Computed values

r2SCAN run on Ra₂LuPoO₆ (space group Fm3̄m) finished: volume per atom = 16.4 Å³ per atom
r2SCAN run on SrAg2Sn2 (space group I4/mmm) finished: volume per atom = 25.7 Å³ per atom; vs measured: volume 25.58 Å³/atom (diffraction)